First-principles data

NbTe4 [P4/mcc], (110) surface, 18.7 Å film / PET-OMat-S (machine-learned potential) / surface energy: 0.09 J m-2
BaSr3O2I4 [No. 8] / MACE-MPA-0 (machine-learned potential) / formation enthalpy: -2.32 eV atom⁻¹
FeOCl-type hafnium nitride chloride, Cl(N) (q = 0) center, 24-atom host supercell, chemical potentials taken from the elemental phases / MACE-MPA-0+D3(BJ) (machine-learned potential) / formation energy E_f: 0.70 eV
CdCl2 [R-3m], sheet, 5 layers / LDA / calculated minimum direct band gap: 3.303 eV [lab value: bulk CdCl2 (R-3m): band gap = 6.4 eV (single crystal, near-normal-incidence reflectance)]
TiGeO4 [No. 88], (001) facet, film thickness 10.2 Å / SevenNet-0 (machine-learned potential) (remark: doubtful: the cells may differ in a second way, such as a distortion that only some of them made, so their differences needn't come from the stated change) / surface energy: 0.12 J m-2
RbKRe4As4 [C2/m], (010) surface, 5.9 Å film / LDA / density of states within about 0.2 eV of the Fermi energy: 0.976 states/eV per atom
α-cristobalite SiO2 [P41212], Ge substituting for Si, 1 in 8 / PBE0@PBE / calculated largest energy gap near the Fermi level: 7.806 eV / calculated HOMO-LUMO energy gap ΔEHL: 7.806 eV [lab value: undoped SiO2 (phase not stated): band gap = 9.0 eV (indirect)]
paraelectric antimony sulfide iodide [No. 62], Si(Sb) center, 1 in every 8 substituted / r2SCAN+D3(BJ) / calculated largest energy gap near the Fermi level: 1.186 eV / calculated HOMO-LUMO energy gap ΔEHL: 1.186 eV [lab value: undoped SbSI (paraelectric orthorhombic Pnma): band gap = 1.89 eV (single crystal, 300 K, optical absorption spectroscopy)]
TaNb3 [No. 225], (110) facet, film thickness 9.4 Å / PET-OMat-S (machine-learned potential) / surface energy: 2.04 J m-2
InI, (010) film, about 12 Å thick / PBE / calculated minimum direct band gap: 1.621 eV
MgZn3Ge4O12 [No. 5] / PBEsol / mean Mg–neighbor distance (6 nearest neighbors): 2.084 Å / mean Zn–neighbor distance (6 nearest neighbors): 2.125 Å
CdZnSeTe [No. 160], Ga(Cd) center, 1 in every 7 substituted / PBEsol / unit cell dimension a: 4.306 Å / cell parameter along the c axis: 20.99 Å / avg. dopant–NN distance (4 neighbors): 2.605 Å / relative change in volume per atom: -0.040 %